DFT results

Within PET-MAD-S 1.6+D3(BJ) (machine-learned potential), barium tin titanium oxide (Ba3Sn2TiO9) [P4/mmm] (-0.8% (100) biaxial strain) is found to have an atomic volume of 13 Å³ per atom.
Within MACE-MPA-0 (machine-learned potential), Fe13Mn3 intermetallic [P4/mmm] (+1.5% (001) biaxial strain, out-of-plane dimension fixed) is found to have an elastic strain energy of 5.028 meV per atom and an average in-plane normal stress (+ tensile, − compressive) of 4.599 GPa.
LiGaGe-type ZnLiSb (under an applied pressure of 6 GPa) was studied in r2SCAN+rVV10, where its direction-averaged hole mass mh (harmonic mean) equals 0.181 mₑ.
Within PBE, indium fluoride (InF3) [Pm-3m] (-2% (110) biaxial strain) is found to have an atomic volume of 18 Å³ per atom. In experiments on unstrained InF3 (R-3c), the volume is 15.19 Å³/atom (diffraction).